DFT results

| crystal | space group | case | functional | remark | E_vac − E_VBM [eV] | measured |
|---|---|---|---|---|---|---|
| α-tin monosulfide | Pnma, No. 62 | (010)-oriented surface, slab thickness = 8.0 Å | r2SCAN meta-GGA | - | 5.24 | SnS (Pnma): ionisation energy 4.71 eV (single crystal, 300 K, XPS) |
| GeBi2Te4 | R3m, No. 160 | atomically thin sheet, layer count 1 | r²SCAN+rVV10 | doubtful | 5.38 | - |
| AlN | F-43m | (110) surface, 7.8 Å film | HSE06 hybrid DFT | - | 6.33 | AlN (P63mc): ionisation energy 9.5 eV (air-exposed epitaxial film, unchanged after sputter and anneal, synchrotron ARUPS) |
| SnBiSbTe4 | R3m, No. 160 | atomically thin sheet, 2 monolayers | TPSS | doubtful | 4.87 | - |
| TiGeO4 | Cmmm, No. 65 | (010)-oriented surface, slab thickness = 6.4 Å | LDA+U | - | 8.01 | - |
| Ag2O3 | Fdd2 | (010) surface, 9.7 Å film | PBE+D3 | - | 6.92 | - |
| antimony selenide | Pnma, No. 62 | atomically thin sheet, 2 monolayers | PBE+D3(BJ) | - | 4.96 | Sb2Se3 (orthorhombic, Pbnm setting, Pnma): ionisation energy 5.13 eV ((100) face, XPS valence band edge and secondary electron cut-off) |
| LaBO3 | - | (010) film, about 8 Å thick, with S for the outermost O | WC | - | 5.06 | - |
| Al3P2As | Pmn2_1, No. 31 | (100)-oriented surface, slab thickness = 5.9 Å | r²SCAN+D3(BJ) | - | 5.71 | - |
| Al2AsSb | P3m1 | (11-20) surface, 4.2 Å film | GGA-PBEsol | - | 5.48 | - |
| In2GaAs3 | I-4m2, No. 119 | (100)-oriented surface, slab thickness = 8.4 Å | optB88-vdW | - | 4.98 | - |
| diamond cubic Si | Fd-3m | (111) surface, 6.3 Å film, hydrogen-capped | HSE06@PBE | - | 5.25 | - |
| indium antimonide-I | - | (110)-oriented surface, slab thickness = 13.8 Å | HSE06 hybrid DFT | - | 4.87 | ionisation energy 4.77 eV (single crystal, (110) face, 300 K, p-type, 5e14 cm-3, photoelectric emission) |
| aluminum tantalate | C2/m, No. 12 | (110)-oriented surface, slab thickness = 7.2 Å | LAK | - | 7.58 | - |
| MgZnO2 | R-3m, No. 166 | (11-20)-oriented surface, slab thickness = 9.1 Å | PBE0@PBE | - | 6.67 | - |
| BaPbH6 | R-3m, No. 166 | (11-20)-oriented surface, slab thickness = 3.6 Å | PBE+D3(BJ) | - | 4.50 | - |
| AgGaSeTe | P3m1, No. 156 | (11-20)-oriented surface, slab thickness = 7.7 Å | PBE+D3(BJ) | - | 5.35 | - |
| thallium(I) oxide | R-3m, No. 166 | atomically thin sheet, 4 monolayers | rVV10 | - | 4.78 | - |
| GaAlP2 | R3m, No. 160 | (11-20)-oriented surface, slab thickness = 7.7 Å | PW91 | - | 5.63 | - |
| ilmenite cadmium metastannate | - | (0001)-oriented surface, slab thickness = 5.0 Å | GGA-PBE | - | 6.06 | - |
| ScInN2 | P4/mmm, No. 123 | (110)-oriented surface, slab thickness = 4.6 Å | GGA-PBE | - | 3.76 | - |
| In2Al3As5 | R3m, No. 160 | (11-20)-oriented surface, slab thickness = 6.2 Å | GGA-PBEsol | - | 5.22 | - |
| Pb2CdS2Se | P-3m1, No. 164 | (10-10)-oriented surface, slab thickness = 10.7 Å | PW91 | - | 4.97 | - |
| HPbOBr | Pnma, No. 62 | (100)-oriented surface, slab thickness = 10.9 Å | optB86b-vdW | - | 6.69 | - |